compound & symmetry & case & theory & remark & result & experiment \\
\hline
monoclinic PdCrO$_2$ & C2/m & - & TPSS & - & density of states within about 0.4 eV of the Fermi energy 0.224 states/eV per atom; maximum atom-resolved spin moment 2.608 μ_B & PdCrO2 (delafossite, R-3m): ordered moment = 2.2 μB (single crystal, for Cr, 2 K, single-crystal neutron diffraction) \\
cubic trinickel tetrasulfide (Ni$_3$S$_4$) & Fd$\bar{3}$m & -1.6% biaxial strain parallel to (001) & WC & - & density of states within about 0.4 eV of the Fermi energy 0.561 states/eV per atom & - \\
trigonal ordered Sb$_2$Se$_{0.5}$S$_{0.5}$ & P$\bar{3}$m1 & - & rev-vdW-DF2 & doubtful & density of states within about 0.4 eV of the Fermi energy 0.457 states/eV per atom & - \\
trigonal W$_2$Re$_2$S$_7$Se & P3m1 & - & optB88-vdW & - & density of states within about 0.4 eV of the Fermi energy 0.398 states/eV per atom & - \\
monoclinic ordered W$_{0.5}$Mo$_{0.5}$N & Cm & - & DFT (LDA) & - & density of states within about 0.4 eV of the Fermi energy 0.388 states/eV per atom & - \\
W3MoSi8 & P2/m & +2.4% uniaxial strain along [001] & DFT-PBE & - & density of states within about 0.4 eV of the Fermi energy 0.131 states/eV per atom & - \\
orthorhombic HfTaSi & Pnma & - & AM05 & - & density of states within about 0.4 eV of the Fermi energy 0.502 states/eV per atom & - \\
cubic CuRh$_2$Se$_4$ & Fd$\bar{3}$m & -0.8% biaxial strain parallel to (001) & DFT-r2SCAN & - & density of states within about 0.4 eV of the Fermi energy 0.444 states/eV per atom; strain energy per atom 1.198 meV/atom; direction-averaged in-plane stress σ$_{ip}$ (positive for tension) -1.154 GPa & - \\
trigonal Ti$_3$Mo$_3$C$_2$N$_4$ & P$\bar{3}$m1 & - & DFT-r2SCAN & - & density of states within about 0.4 eV of the Fermi energy 0.432 states/eV per atom & - \\
WMo2N3 & P-3m1 & +3% biaxial strain in the (0001) plane & optB88-vdW & - & density of states within about 0.4 eV of the Fermi energy 0.471 states/eV per atom & - \\
tetragonal pentatitanium trisilicide (Ti$_5$Si$_3$) & I4/mcm & - & DFT-PBE & - & density of states within about 0.4 eV of the Fermi energy 1.028 states/eV per atom & - \\
hexagonal VMo$_2$N$_3$ & P$\bar{6}$m2 & - & DFT (LDA) & - & density of states within about 0.4 eV of the Fermi energy 0.488 states/eV per atom & - \\
Y2CoGa8 & P4/mmm & -1% uniaxial strain along [001] & DFT-PBE & - & density of states within about 0.4 eV of the Fermi energy 0.364 states/eV per atom; strain energy per atom 0.717 meV/atom; uniaxial stress σ (positive in tension) -1.236 GPa & - \\
CuNi2O4 & Fd-3m & - & DFT-PBEsol & doubtful & density of states within about 0.4 eV of the Fermi energy 0.546 states/eV per atom; spin polarization ratio near the Fermi energy 45.11 % & - \\
cubic manganese telluride (MnTe) & Fm$\bar{3}$m & ferromagnetic & DFT (LDA) & - & density of states within about 0.4 eV of the Fermi energy 0.680 states/eV per atom; spin polarization ratio near the Fermi energy -31.03 %; maximum atom-resolved spin moment 4.360 μ_B & MnTe (NiAs type, P63/mmc): ordered moment = 5 μB (for Mn) \\
trigonal Ti$_3$Ta$_2$Nb$_3$C$_4$ & P3m1 & - & AM05 & - & density of states within about 0.4 eV of the Fermi energy 0.702 states/eV per atom & - \\
La3FeAl2O9 & P4/mmm & at 8 GPa & DFT-r2SCAN & - & density of states within about 0.4 eV of the Fermi energy 0.121 states/eV per atom; spin polarization ratio near the Fermi energy -40.21 % & - \\
MgAl & P4/mmm & - & DFT-PBEsol & - & density of states within about 0.4 eV of the Fermi energy 0.394 states/eV per atom; configurational energy (R$\bar{3}$m ordering taken as zero) -33.01 meV/atom & - \\
Hf3Ni2Si3 & Cmcm & - & revTPSS & - & density of states within about 0.4 eV of the Fermi energy 0.497 states/eV per atom & - \\
Zr2CN & R-3m & - & DFT-r2SCAN & - & density of states within about 0.4 eV of the Fermi energy 0.237 states/eV per atom & - \\
trigonal In$_3$B$_5$N$_8$ & P3m1 & - & vdW-DF & - & density of states within about 0.4 eV of the Fermi energy 0.262 states/eV per atom & - \\
rhombohedral Hf$_4$Ti$_3$N$_7$ & R$\bar{3}$m & under uniaxial strain of +4.5% in the [0001] direction & DFT-r2SCAN & - & density of states within about 0.4 eV of the Fermi energy 0.357 states/eV per atom; strain energy per atom 24.45 meV/atom; uniaxial stress σ (positive in tension) 16.19 GPa & - \\
hexagonal InB$_7$N$_8$ & P$\bar{6}$m2 & - & DFT-PBE & doubtful & density of states within about 0.4 eV of the Fermi energy 0.057 states/eV per atom & - \\
Mo2SeTe3 & Pm & - & rev-vdW-DF2 & - & density of states within about 0.4 eV of the Fermi energy 0.359 states/eV per atom & - \\